First-principles data

Within G0W0@r2SCAN, plus r2SCAN's shift by spin-orbit coupling, RuIn3 (P42/mnm) (on the r2SCAN structure) is found to have a computed least direct gap of 0.90 eV. RbSn2Br5 (I4/mcm, tetragonal) was studied in optB86b-vdW, where its lattice constant a equals 8.337 Å and its lattice constant c equals 14.520 Å. Experiment gives it a = 8.433, c = 14.735 Å (tetragonal, (NH4)Pb2Br5 type, 295 K, neutron powder diffraction). beta-CoAl was studied in HSE06, where its energy of formation equals -0.50 eV/atom. In experiments on it, the formation enthalpy is -26.4 kcal/mol (CsCl type). Ce3Al (P63/mmc, hexagonal) was studied in r2SCAN0, where its net moment equals 1.09 μB/atom. perovskite KNiF3 (Pm-3m) was studied in r2SCAN, where its elastic constant C33 equals 176 GPa, its elastic constant C44 equals 39.2 GPa and its elastic constant C66 equals 39.2 GPa. Ca10Ge16B6O51 (Pba2, orthorhombic) (single point on the r2SCAN geometry) was studied in r2SCANh, where its computed band gap equals 4.72 eV. Within LDA, crocoite (PbCrO4) is found to have a computed least direct gap of 1.63 eV. Experimentally, PbCrO4 (P21/c) has a band gap of 2.3 eV. zinc-blende InAs (F-43m) was studied in HSE06+D3 (remark: without LO-TO splitting), where its top optical phonon equals 225 cm-1. In the lab, it shows a highest zone-centre phonon of 214.8 cm⁻¹. Within PBE, quartz-type GaAsO4 is found to have an isotropic shear modulus of 22.1 GPa, an isotropic Young's modulus of 54.6 GPa, an isotropic Poisson's ratio of 0.235, an elastic constant C11 of 52.5 GPa, an elastic constant C12 of 19.3 GPa and an elastic constant C13 of 22.6 GPa. As measured, it has a C11 of 59.3 GPa (by Brillouin spectroscopy, on a single crystal) and a C12 of 21.1 GPa (single crystal, Brillouin spectroscopy). Within SCAN, Cs2TlAgBr6 (Fm-3m) is found to have a volume of 34.3 Å³/atom. Within LDA, LaCuOTe (P4/nmm) is found to have a volume of 19.0 Å³/atom. Y3Sc2Al3O12 (Ia-3d, cubic) was studied in B3LYP, where its lattice constant a equals 12.412 Å. When it is measured, a = 12.271 Å (garnet). enargite-type Cu3PS4 was studied in r2SCAN+D3, where its volume equals 16.8 Å³/atom. Experiment gives Cu3PS4 (Pmn21) a volume of 17.52 Å³/atom (diffraction). chalcopyrite CdGeAs2 (I-42d) was studied in r2SCAN+D3, where its computed band gap equals 0.19 eV. In experiments on it, the band gap is 0.53 eV (chalcopyrite, 298 K). Within r2SCAN, antifluorite Mg2Pb is found to have a longitudinal speed of sound of 4.02 km/s, a transverse speed of sound of 2.48 km/s and a Debye temperature of 273 K. As measured, Mg2Pb (Fm-3m) has a Debye temperature of 274 K. Within revPBE+D3, B1 AgBr is found to have a volume of 23.3 Å³/atom. In the lab, it shows a volume of 24.04 Å³/atom (diffraction). Within rev-vdW-DF2, Cs2HgCl4 (Pnma, orthorhombic) is found to have a bulk modulus of 12 GPa. KAl3(SO4)2(OH)6 (R-3m) was studied in r2SCAN+D4, where its lattice constant a equals 6.975 Å and its lattice constant c equals 17.058 Å. Measurements on it find a = 6.982, c = 17.32 Å (alunite). thenardite-type Ag2SO4 was studied in PBE+D3, where its energy of formation equals -0.85 eV/atom. Measurements on it find a formation enthalpy of -715 kJ/mol, or -1.06 eV/atom (orthorhombic, 298 K). Within vdW-DF2, Ti2InC (P63/mmc) is found to have an elastic constant C33 of 208 GPa, an elastic constant C44 of 69.1 GPa and an elastic constant C66 of 92.7 GPa. Within r2SCAN+D3, tetragonal scheelite BiVO4 (I41/a, tetragonal) is found to have a lattice constant a of 5.108 Å and a lattice constant c of 11.567 Å. In experiments on it, a = 5.147, c = 11.722 Å (tetragonal scheelite type). Within HSE06, CsNO3 (P31) is found to have a volume of 18.5 Å³/atom. As measured, it has a volume of 18.00 Å³/atom (diffraction). hcp Co (P63/mmc, hexagonal) was studied in optB88-vdW, where its elastic constant C33 equals 413 GPa, its elastic constant C44 equals 95.5 GPa and its elastic constant C66 equals 97.3 GPa. In the lab, it shows a C33 of 357 GPa (single crystal, ultrasound), a C44 of 75.5 GPa (single crystal, 300 K) and a C66 of 71 GPa (hexagonal, single crystal). AlVTe2O8 (P21/c, monoclinic) was studied in PBE+D3, where its energy of formation equals -1.84 eV/atom.